LaPt5 (P6/mmm, #191) by r²SCAN => lattice constant a 5.421 Å, lattice constant c 4.406 Å; vs experiment: a = 5.39, c = 4.38 Å (quoted from Pearson's handbooks)
ordered MoS1.5Se0.25Te0.25 (P3m1, #156), phosphorus dopant on a sulfur site (PS) (site 5 of 6), sublattice concentration 1/18 by PBE+D3(BJ) => lattice constant a 3.209 Å, lattice constant c 24.42 Å, mean distance from the doped site to its 3 nearest neighbours 2.430 Å, change in volume per atom -0.642 %
zinc-blende GaSb (F-43m), Sn substituting for Sb, 1 in 16 by PBEsol => lattice constant a 6.107 Å, mean distance from the doped site to its 4 nearest neighbours 2.604 Å, change in volume per atom -0.234 %
Cs3SF (Pm-3m, #221) by PBE => lattice constant a 5.724 Å, density 3.983 g/cm³, mean distance to the nearest neighbour 3.099 Å, mean distance from S to its 12 nearest neighbours 4.047 Å
germanium diselenide (Fdd2, #43) by PBE => lattice constant a 11.74 Å, lattice constant b 24.15 Å, lattice constant c 8.581 Å, density 3.777 g/cm³, mean distance to the nearest neighbour 2.396 Å, shortest distance between two atoms 2.395 Å; vs experiment: GeSe2 (orthorhombic): density = 4.345 g/cm³
iridium oxide (Pa-3, #205), indium dopant on an iridium site (InIr), sublattice concentration 1/8 by r²SCAN => lattice constant a 4.922 Å, mean distance from the doped site to its 6 nearest neighbours 2.134 Å, change in volume per atom 2.547 %
dinickel boride (I4/mcm, #140), zinc dopant on a nickel site (ZnNi), sublattice concentration 1/16 by PBEsol => lattice constant a 4.948 Å, lattice constant c 4.217 Å, mean distance from the doped site to its 15 nearest neighbours 2.478 Å, change in volume per atom 1.341 %
KLiMnO2 (C2/m, #12) by LDA => lattice constant a 10.69 Å, lattice constant b 3.346 Å, lattice constant c 8.149 Å
1T-TaS2 (P-3m1), Bi substituting for Ta, 11.1% Bi by r2SCAN+D3(BJ) => lattice constant a 3.463 Å, lattice constant c 5.843 Å, mean distance from the doped site to its 6 nearest neighbours 2.660 Å, change in volume per atom 4.545 %
yttrium oxide (R-3c, #167) by PBEsol => lattice constant a 5.753 Å, lattice constant c 14.94 Å, density 5.254 g/cm³, mean distance to the nearest neighbour 2.223 Å, shortest distance between two atoms 2.223 Å; vs experiment: Y2O3 (Ia-3): density = 5.01 g/cm³ (theoretical density)
ordered Sc0.8Al0.2N (R-3m, #166), tin dopant on an aluminum site (SnAl), sublattice concentration 1/4 by PBE => lattice constant a 3.157 Å, lattice constant c 38.61 Å, mean distance from the doped site to its 6 nearest neighbours 2.213 Å, change in volume per atom 1.719 %
In4TeSe2S (R3m) by PBE+D3(BJ) => lattice constant a 4.078 Å, lattice constant c 49.87 Å